[r²SCAN] hexagonal TaCrB4 in P6/mmm: theoretical density = 8.89 g/cm³, energy relative to competing phases = 7 meV/atom, cohesion energy = 6.56 eV/atom, N(EF) = 0.20 per eV per atom
[r2SCAN+rVV10] wolframite-type indium vanadate in P2/c: heat of formation = -2.3 eV/atom
[HSE06] tetragonal Mg2ZnN2 in I4/mmm: lattice thermal conductivity along the most conductive direction at 300 K from the Boltzmann transport equation with HSE06 = 47.76 W/m·K
[PBE0] ZrO2 in P42/nmc: theoretical min. direct gap = 6.59 eV, theoretical band gap including spin-orbit coupling = 6.50 eV, theoretical density = 6.11 g/cm³, energy relative to competing phases = 32 meV/atom; vs expt.: band gap = 5.8 eV (tetragonal), density = 6.1 g/cm³ (tetragonal, high-temperature form); ZrO2 (tetragonal, P42/nmc): smallest direct gap = 5.87 eV (film, nanostructure, 5 nm layers in Al2O3 nanolaminate, Al2O3 absorption subtracted, optical transmission and reflection)
[perturbation theory (r2SCAN)] Rb2HgSnTe4 in I-42m, temperature: 600, bands: hse06, carriers: electrons, doping: 19: clamped-ion permittivity ε∞ used for AMSET transport calculations = 7.1
[r²SCAN] tetragonal Y2InGa2 in P4/mbm: heat of formation = -0.8 eV/atom
[r²SCAN] monoclinic RbAgPS3(0 1 0) surface in P21/c: E_surf = 0.1 J m-2
[linear response in PBEsol] rhombohedral TaVC2 in R-3m: electron-phonon coupling strength = 0.75
[r²SCAN] MgGa2 in P6/mmm: principal plasma energy ratio ħω_p,mid/ħω_p,max = 0.94, flat-surface absorptance averaged over the solar spectrum = 13 %, daylight transmittance at a film thickness of 10 nm = 14 %, −ε1/ε2 at 250 nm = 3.07, reflectance at 250 nm = 83 %, reflectance difference between polarizations at 250 nm = 13 points
[r2SCAN with independent particles and HSE06's gap, at 589 nm] orthorhombic Zn2PN3 in Cmc21, gap: HSE06, wavelength: 589, thickness: 500: refractive index n at 589 nm (below the direct band gap) = 2.18, birefringence Δn at 589 nm for a photon energy below the direct gap = 0.009
[HSE06] orthorhombic Ac2MnO5 in Pnma, temperature: 300: four-phonon scattering rate normalized to the total rate for heat-carrying phonons at 300 K (BTE at the HSE06 level) = 12.7 %, mean free path above which phonons carry half of the heat at 300 K (Boltzmann transport, HSE06) = 3.8 nm
[r2SCANh] orthorhombic lithium iron silicate (Li2FeSiO4) in Pmn21: V/N = 10 Å^3/atom; vs expt.: volume = 10.44 Å³/atom (diffraction)
[PBEsol] kesterite Ag2ZnGeS4 in I-4, temperature: 300: κL along the c axis at 300 K from the phonon BTE with PBEsol = 0.89 W/m·K
[r²SCAN] Ni8Si in I4/mmm: net spin moment = 0.4 μ_B/atom
[HSE06] orthorhombic Ac3BiO7 in Cmcm: net spin moment = 0.0 μ_B/atom
[r²SCAN] tetragonal PtSnO4(1 1 0) surface in I41md: E_surf = 1.8 J m-2